Simulation summary

Hf6P2As (P-62m) by DFT (PBEsol) => volume 18 Å^3/atom
CI4 (I-42m), -0.8% strain applied along the [110] axis by HSE06+D3 => volume 40 Å^3/atom
WNi2 (I4/mmm) by MS-PBEl => volume 12 Å^3/atom
MgNbCu2 (Fm-3m) by AM05 => volume 15 Å^3/atom
Au3CuSn3 (R-3) by DFT (PBEsol) => volume 21 Å^3/atom
SnSeHBr (R3m) by DFT (LDA) => volume 19 Å^3/atom
Pb3SnSe2Te2 (P4/mmm), -1.5% strain applied along the [110] axis by PET-OMat-S (machine-learned potential) => volume 32 Å^3/atom
Ti2Pt2InSb (I-42d), biaxially strained by +2.4% in the (001) plane by DFT (PBEsol) => volume 20 Å^3/atom
C2H6O6 (P21/c), at 1.5 GPa by optPBE-vdW => volume 8 Å^3/atom; vs expt.: C2H6O6 (P21/c) at ambient pressure: volume = 8.74 Å³/atom (100 K, diffraction)
IrAl2BiO8 (Cmmm) by DFT (r2SCAN) => volume 11 Å^3/atom
ZrTaRu2 (P4/mmm), -1.2% strain applied along the [100] axis by r²SCAN+D3(BJ)-ATM => volume 16 Å^3/atom
InGa2Se4 (P-42m) by BEEF-vdW => volume 29 Å^3/atom
Zr3Te (I-4) by HISS => volume 23 Å^3/atom
Y2ZnIn (Fm-3m) by PET-MAD-S 1.6 (machine-learned potential) => volume 25 Å^3/atom
rock-salt VN (Fm-3m), at 4 GPa by rSCAN => volume 9 Å^3/atom; vs expt.: VN (Fm-3m) at ambient pressure: volume = 8.77 Å³/atom (diffraction)
TaAu (Cmme) by DFT (PBEsol) => volume 17 Å^3/atom
Mg2Si (Pnma), at 12 GPa by DFT (PBEsol) => volume 17 Å^3/atom; vs expt.: Mg2Si (Fm-3m) at ambient pressure: volume = 21.22 Å³/atom (diffraction)
Mg3TaAu4 (P4/mmm) by SCAN => volume 17 Å^3/atom
Cr2AuSe4 (Fd-3m), parallel spins by DFT (PBEsol) => volume 21 Å^3/atom
Hf3NbO8 (Cmmm), +2% strain applied along the [001] axis by MACE-MPA-0 (machine-learned potential) => volume 11 Å^3/atom
Nb3Mo5 (P4/mmm) by HSE12s => volume 16 Å^3/atom
ordered Hf0.25Ti0.75Si0.5Ge0.5 (Pm), +0.5% strain applied along the [001] axis by DFT (r2SCAN) => volume 16 Å^3/atom
Li3AgSc4Se8 (P-3m1) by PET-OMAD-S (machine-learned potential) => volume 20 Å^3/atom
SiNbO4 (I-4m2) by DFT (r2SCAN) => volume 11 Å^3/atom
Rh5GaP (P4/mmm) by MACE-MPA-0 (machine-learned potential) => volume 14 Å^3/atom
Ca2NbIrO6 (Fm-3m) by SevenNet-l3i5 (machine-learned potential) => volume 13 Å^3/atom
ZnSnS3 (R-3) by DFT (r2SCAN) => volume 22 Å^3/atom
C16H28N2S2Zn (C2) by r²SCAN+D3(BJ) => volume 9 Å^3/atom
Y2Ir6B (Fm-3m), biaxially strained by -1% in the (001) plane by DFT (r2SCAN) => volume 15 Å^3/atom
CsNbCl6 (F-43m) by DFT (LDA) => volume 28 Å^3/atom
Cr8Al (I4/mmm) by DFT (r2SCAN) => volume 12 Å^3/atom
Ni3Pt4Cu (P4/mmm), at 2.5 GPa by DFT (PBEsol) => volume 13 Å^3/atom